Simulation summary

## ZrHfCN (Cm), +2% biaxial strain in the (010) plane
CHGNet 0.3.0 (machine-learned potential) results
mean atomic volume: 12.6 Å^3/atom

## orthorhombic tridymite (silicon dioxide) (C222₁), (001)-plane biaxial strain: +1.2%
PBE results
mean atomic volume: 16.1 Å^3/atom
experiment: unstrained SiO2 (C2221): volume 15.08 Å³/atom (diffraction)

## K2HfF6 (C2/c), -1% biaxial strain in the (001) plane
PET-OMAD-S (machine-learned potential) results
mean atomic volume: 14.0 Å^3/atom

## LaRu₂Si₂ (I4/mmm)
PBEsol results
mean atomic volume: 17.4 Å^3/atom

## GeSi2O6 (C2), -1.5% biaxial strain in the (001) plane
rigid-ion Morse (force field) results
mean atomic volume: 13.4 Å^3/atom

## MgSiSb2 (Pna21)
PBE results
mean atomic volume: 31.0 Å^3/atom

## Li₂FeNiO₄ (I4̄m2), (110)-plane biaxial strain: +1.6%
PBEsol results
mean atomic volume: 8.3 Å^3/atom

## manganese monosulfide (MnS) (R3̄m)
PBE results
mean atomic volume: 16.9 Å^3/atom
experiment: MnS (F-43m): volume 21.95 Å³/atom (diffraction)

## NdCoGa (Pnma)
PBE results
mean atomic volume: 19.0 Å^3/atom

## Rb₂HgF₄ (I4/mmm), pressurized to 1.5 GPa
PET-OMAD-S (machine-learned potential) results
mean atomic volume: 19.7 Å^3/atom

## Ga₄Al₂P₅Sb (Cm)
MACE-MPA-0 (machine-learned potential) results
mean atomic volume: 22.1 Å^3/atom

## TiWSn₄ (Fdd2), (001)-plane biaxial strain: +4.5%
PBEsol results
mean atomic volume: 22.0 Å^3/atom

## C15 CaPd₂ (Fd3̄m)
PBEsol results
mean atomic volume: 18.3 Å^3/atom

## MoAg (Cmmm), +2% uniaxial strain along [001]
PBE results
mean atomic volume: 16.6 Å^3/atom

## Co (Fm-3m)
LDA results
mean atomic volume: 10.1 Å^3/atom
experiment: volume 11.13 Å³/atom (291 K, diffraction)

## ordered ZnS₀.₈₇₅Se₀.₁₂₅ (Pm)
Stillinger-Weber (force field) results
mean atomic volume: 20.3 Å^3/atom

## In3Al5As8 (P3m1)
r2SCAN results
mean atomic volume: 24.9 Å^3/atom

## Ga₄Al₂N₅P (P3m1), (0001)-plane biaxial strain: -1.2%
PBE results
mean atomic volume: 12.4 Å^3/atom

## Sr2RuNbO6 (P4/mmm)
PBE results
mean atomic volume: 13.0 Å^3/atom

## ordered Sn₀.₂₅Si₀.₂₅Ge₀.₅ (P3m1), uniaxial strain ε = -3% along [11̄00]
PBE results
mean atomic volume: 25.4 Å^3/atom

## vanadium(V) oxide arsenate (VAsO₅) (Pmn2₁), (001)-plane biaxial strain: -0.75%
PBE+D3(BJ) results
mean atomic volume: 13.0 Å^3/atom
experiment: unstrained VAsO5 (P21/c): volume 11.92 Å³/atom (298 K, diffraction)

## KLaTi₂O₆ (Amm2), uniaxial strain ε = +3% along [100]
PBEsol results
mean atomic volume: 11.9 Å^3/atom

## caesium chloride (CsCl) (P6₃/mmc)
MS2 results
mean atomic volume: 52.6 Å^3/atom
experiment: CsCl (Pm-3m): volume 35.04 Å³/atom (diffraction)

## hcp nickel, (0001)-plane biaxial strain: +3%
PET-OMat-S (machine-learned potential) results
mean atomic volume: 11.2 Å^3/atom
experiment: unstrained Ni (Fm-3m): volume 10.94 Å³/atom (diffraction)